We ran PBE on tetragonal BaO2 (remark: without LO-TO splitting) and found that its highest optical phonon frequency at Γ is 881 1/cm. Experimentally, BaO2 (I4/mmm) has a highest zone-centre phonon of 843 cm⁻¹ (powder, Raman).
When F1 H1 Sr1 (F-43m, #216) is calculated with PBE (remark: doubtful; without LO-TO splitting), the highest optical phonon frequency at Γ is 793 1/cm.
We ran SevenNet-l3i5+D3(BJ) (machine-learned potential) on LiCaGaAs2 (P3m1) (-3.6% biaxial strain in the (0001) plane, other dimensions held) (remark: without LO-TO splitting) and found that its highest optical phonon frequency at Γ is 407 1/cm.
We ran PET-OMAD-S (machine-learned potential) on Y2Sc4AlN7 (Imm2) (remark: without LO-TO splitting) and found that its highest optical phonon frequency at Γ is 677 1/cm.
When Cu2 O1 (Pn-3m, #224) is calculated with SevenNet-0+D3(BJ) (machine-learned potential) (remark: without LO-TO splitting), the highest optical phonon frequency at Γ is 615 1/cm. Experiment gives it a highest zone-centre phonon of 605 cm⁻¹ (cuprite, single crystal, infrared reflectance with Kramers-Kronig transformation).
We ran PBE on an isolated sheet of Cl1 In1 P1 Ta1 (biaxially strained in plane by +1.5%) (remark: without LO-TO splitting) and found that its highest optical phonon frequency at Γ is 431 1/cm.
When CsCl-type RuSi (Pm-3m, #221) (uniaxially strained by -3% along [110], zero transverse strain) is calculated with PET-MAD-S 1.6 (machine-learned potential) (remark: without LO-TO splitting), the highest optical phonon frequency at Γ is 305 1/cm.
We ran rigid-ion Morse (force field) on rutile SnO2 (P42/mnm, #136) (+3% equibiaxial strain in (001)) (remark: without LO-TO splitting) and found that its highest optical phonon frequency at Γ is 791 1/cm. In experiments on unstrained SnO2 (rutile, P42/mnm), the highest zone-centre phonon is 779.5 cm⁻¹ (powder, 80 K, Raman spectroscopy).
When L12 PdCo3 (same cell size and shape as PdCu3) is calculated with PBEsol (remark: without LO-TO splitting), the highest optical phonon frequency at Γ is 212 1/cm.
We ran PBEsol on Li8 O6 Zr1 (R-3, #148) (remark: without LO-TO splitting) and found that its highest optical phonon frequency at Γ is 668 1/cm.
We ran PBE on rock-salt MnTe (remark: not the ground state; without LO-TO splitting) and found that its highest optical phonon frequency at Γ is 138 1/cm. Experimentally, MnTe (F-43m) has a highest zone-centre phonon of 190 cm⁻¹ (film, 17 K, Raman scattering).
When Ge3 Si5 (Cmm2, #35) is calculated with r²SCAN (remark: without LO-TO splitting), the highest optical phonon frequency at Γ is 491 1/cm.
We ran PET-MAD-S 1.6 (machine-learned potential) on Al1 Cu1 Pt2 (I-4m2, #119) (remark: without LO-TO splitting) and found that its highest optical phonon frequency at Γ is 239 1/cm.
We ran optB88-vdW on h-TiAl2 (remark: without LO-TO splitting) and found that its highest optical phonon frequency at Γ is 335 1/cm.
We ran PET-OMat-S (machine-learned potential) on Cd1 Cr1 Mn1 O4 (C2/c, #15) (remark: without LO-TO splitting) and found that its highest optical phonon frequency at Γ is 639 1/cm.
We ran PET-MAD-S 1.6 (machine-learned potential) on Ag1 Bi2 (I4/mmm, #139) (remark: without LO-TO splitting) and found that its highest optical phonon frequency at Γ is 93 1/cm.
We ran PBE+D3(BJ) on Ag2 In3 (P-3m1, #164) (remark: without LO-TO splitting) and found that its highest optical phonon frequency at Γ is 136 1/cm.
When In4 Mg3 N8 Zn3 (C2, #5) is calculated with PET-OMat-S (machine-learned potential) (remark: without LO-TO splitting), the highest optical phonon frequency at Γ is 585 1/cm.
We ran PBEsol on Li2SnBr4Cl2 (I4/mmm) (remark: without LO-TO splitting) and found that its highest optical phonon frequency at Γ is 321 1/cm.
When Cu1 Pd1 Sn2 (Pnnm, #58) is calculated with WC (remark: without LO-TO splitting), the highest optical phonon frequency at Γ is 226 1/cm.
When L1₂-ordered Pt3Ag is calculated with PET-OMat-S (machine-learned potential) (remark: without LO-TO splitting), the highest optical phonon frequency at Γ is 186 1/cm.
When Mg6 Se7 Zn1 (R-3m, #166) is calculated with SevenNet-0 (machine-learned potential) (remark: without LO-TO splitting), the highest optical phonon frequency at Γ is 295 1/cm.
When wurtzite ZnS (P63mc, #186) (uniaxial strain ε = -3% along [11-20]) is calculated with PBEsol (remark: without LO-TO splitting), the highest optical phonon frequency at Γ is 340 1/cm. In experiments on unstrained ZnS (F-43m), the highest zone-centre phonon is 278 cm⁻¹ (at 16 K, by Raman scattering).
When FeSe2 (Pa-3) is calculated with MACE-MPA-0 (machine-learned potential) (remark: without LO-TO splitting), the highest optical phonon frequency at Γ is 263 1/cm.